Computed values

GeSiO₄ (space group Cmmm, #65), +2.4% biaxial strain in (001), no Poisson relaxation; HSE06@PBE; theoretical bandgap energy: 4.5 eV
CuSi₄ (copper silicide) (space group Ccce, #68), in the unit cell of AuSi₄; PBEsol; theoretical bandgap energy: 0.0 eV
Ta-Cu compound Ta₃Cu (space group Pm3̄m, #221); MS2; theoretical bandgap energy: 0.0 eV
Li₂ScYS₄ (lithium scandium yttrium sulfide) (space group C2/m, #12), in the unit cell of Li₂ScBiS₄; HSE06; theoretical bandgap energy: 2.8 eV
Na-Au compound Na₄Au₃ (space group Cmmm, #65), under biaxial strain of +1% in the (001) plane; rev-vdW-DF2; theoretical bandgap energy: 0.0 eV
Sr₂Pd₄As₂SbP (space group P4mm, #99), under biaxial strain of +2.4% in the (100) plane; PBE; theoretical bandgap energy: 0.0 eV
WMoS4 (space group P-6m2); HSE06@PBE; theoretical bandgap energy: 1.4 eV; vs experiment: WMoS4 (alloy, P63/mmc): band gap 1.4 eV (photoluminescence at ambient conditions)
GeSi5C6 (space group P3m1), on the lattice of SnSi5C6; HSE06@PBE; theoretical bandgap energy: 2.7 eV
Hf-W-Al compound HfWAl (space group P6̄m2, #187), in the unit cell of TiWAl; PBEsol; theoretical bandgap energy: 0.0 eV
Janus SnSSe, +1% biaxial strain in (0001), no Poisson relaxation; PBE+D3(BJ); theoretical bandgap energy: 0.7 eV; vs experiment: SnSSe (alloy, P-3m1): band gap 1.59 eV (nanostructure, diffuse reflectance)
CdAl₂GeO₆ (space group R3, #146), +0.75% shear deformation between [11̄00] and [112̄0]; HSE06@PBE; theoretical bandgap energy: 4.2 eV
MgMnTe₂ (magnesium manganese telluride) (space group P4̄m2, #115), ε_[001] = +2.4%, uniaxial; r2SCANh; theoretical bandgap energy: 3.4 eV
Pb₂CuTeO₆ (space group I4/m, #87); HSE06; theoretical bandgap energy: 2.4 eV
GaAlN2 (space group P3m1); PBEsol; theoretical bandgap energy: 2.7 eV
YGa₃N₄ (yttrium gallium nitride) (space group Pm3̄m, #221), in the unit cell of YSc₃N₄; HSE06; theoretical bandgap energy: 0.0 eV
In4GaSc3N8 (space group P3m1); LDA; theoretical bandgap energy: 0.9 eV
ScInN₂ (scandium indium nitride) (space group P3m1, #156); HSEsol; theoretical bandgap energy: 2.2 eV
W₃MoS₈ (tungsten molybdenum sulfide) (space group Imm2, #44); PBE+D3(BJ); theoretical bandgap energy: 0.8 eV; vs experiment: Mo0.25W0.75S2 (alloy, P63/mmc): band gap 2.27 eV (1 layer, 300 K, scanning tunnelling spectroscopy)
Y-Co-Ni compound YCoNi₄ (space group Cmmm, #65); PBEsol; theoretical bandgap energy: 0.0 eV
Au-Cu-Sn compound AuCuSn₂ (space group P3̄m1, #164), ε_[11̄00] = -3%, uniaxial; optB88-vdW; theoretical bandgap energy: 0.0 eV
Ta₂NbC₃ (tantalum niobium carbide) (space group I4/mmm, #139); PW91; theoretical bandgap energy: 0.0 eV
MgAgAs-type ScAuSn; SCAN; theoretical bandgap energy: 0.4 eV
tungsten trioxide (space group P2₁/c, #14); WC; theoretical bandgap energy: 1.5 eV; vs experiment: WO3 (phase not stated): band gap 2.7 eV (indirect, approximate)
Sr₂HfGeO₆ (space group Fm3̄m, #225), in the unit cell of Sr₂HfSnO₆; revPBE; theoretical bandgap energy: 2.7 eV